RuTi (Pm-3m), constrained to the RuZr lattice; PBEsol; density of states within about 0.2 eV of the Fermi level: 0.287 states/eV per atom; mean Fermi velocity: 5.202 10⁵ m/s
EuSiCO (P3m1); PBEsol; density of states within about 0.2 eV of the Fermi level: 0.948 states/eV per atom; mean Fermi velocity: 1.549 10⁵ m/s; spin polarisation near the Fermi level: 68.75 %; largest spin moment on one atom: 6.186 μB
Au4N3Br2Cl (C2), -1.5% uniaxial strain along [100]; PBE; density of states within about 0.2 eV of the Fermi level: 0.273 states/eV per atom; energy relative to the unstrained cell: 0.712 meV/atom; uniaxial stress, positive in tension: -0.681 GPa
Pd2GeSi (Pmma); optB88-vdW; density of states within about 0.2 eV of the Fermi level: 0.239 states/eV per atom
PtIrGeSi (Pmn2_1), -2% [010] uniaxial strain; r²SCAN+rVV10; density of states within about 0.2 eV of the Fermi level: 0.129 states/eV per atom
Sc2Ni2SnS (R3m); LDA (remark: doubtful); density of states within about 0.2 eV of the Fermi level: 0.127 states/eV per atom
CoNi2Sn6 (I4/mmm), -0.8% (001) biaxial strain; TPSS; density of states within about 0.2 eV of the Fermi level: 0.388 states/eV per atom
SrMnSi (P4/nmm), constrained to the CaMnSi lattice; r2SCAN; density of states within about 0.2 eV of the Fermi level: 0.820 states/eV per atom; spin polarisation near the Fermi level: -50.58 %; largest spin moment on one atom: 2.419 μB
RuRhPtNi (Pmmm); vdW-DF-cx; density of states within about 0.2 eV of the Fermi level: 1.717 states/eV per atom; mean Fermi velocity: 2.838 10⁵ m/s; spin polarisation near the Fermi level: -6.11 %; largest spin moment on one atom: 0.224 μB
iron monoxide (Fm-3m), +1.5% [111] uniaxial strain; LDA; density of states within about 0.2 eV of the Fermi level: 0.839 states/eV per atom; mean Fermi velocity: 2.806 10⁵ m/s; spin polarisation near the Fermi level: -59.43 %; largest spin moment on one atom: 3.489 μB [experimental value: FeO (Fm-3m): ordered moment = 4.03 μB (for Fe, for the composition Fe₀.₉₉O, at 8 K, by neutron diffraction, on a powder)]
HfZrNiAl (F-43m); PBEsol; density of states within about 0.2 eV of the Fermi level: 1.677 states/eV per atom; mean Fermi velocity: 2.065 10⁵ m/s
WMoIrPt (Pmm2), +2% [001] uniaxial strain; SCAN; density of states within about 0.2 eV of the Fermi level: 0.437 states/eV per atom; mean Fermi velocity: 6.077 10⁵ m/s; uniaxial stress, positive in tension: 10.18 GPa